Calculated properties

1. CuO$_6$SbSr$_2$ (Fm$\bar{3}$m, cubic), +2% [001] uniaxial strain: PBE+U electronic density of states near the Fermi level (within about 0.2 eV) 0.237 states/eV per atom, largest on-site spin moment 0.000 Bohr magnetons
2. Ge$_4$S$_3$Se (R$\bar{3}$m, rhombohedral): PET-OMAD-S (machine-learned potential) (remark: without LO-TO splitting) highest-frequency Γ mode without LO–TO splitting 249 1/cm
3. CHf$_2$In MAX phase (P6$_3$/mmc, hexagonal): DFT-PBE length of lattice vector a 3.324 Å, unit-cell edge length c 14.88 Å, calculated density 11.29 g/cm³, average nearest-neighbor distance ⟨d$_{NN}$⟩ 2.493 Å, shortest C–X distance (X in the first shell) 2.271 Å, maximum distance from C to its first-shell neighbors 2.271 Å; vs experiment: a = 3.304 Å (powder, X-ray diffraction), density = 11.57 g/cm³ (theoretical density from lattice parameters)
4. omeiite (As$_2$Os) (Pnnm, orthorhombic): DFT-PBEsol Hill-averaged shear modulus G$_H$ 127.8 GPa, VRH Young's modulus 311.9 GPa
5. GeO$_8$Si$_3$ (P3m1, trigonal): DFT-PBEsol computed lowest direct band-gap energy E$_{dir}$ 4.762 eV
6. AgBiO$_2$ (C2/m, monoclinic): AM05 volume per atom 18.5 A^3/atom
7. O$_8$Ti$_3$Zr (Pmmm, orthorhombic): DFT-r2SCAN (remark: doubtful) electron band mass 1.01 m_e
8. half-Heusler AuScSn (F$\bar{4}$3m, cubic), uniaxial [001] strain of +3%, laterally clamped: CHGNet 0.3.0+D3(BJ) (machine-learned potential) lowest zone-center optical phonon frequency (negative if imaginary) 80.75 1/cm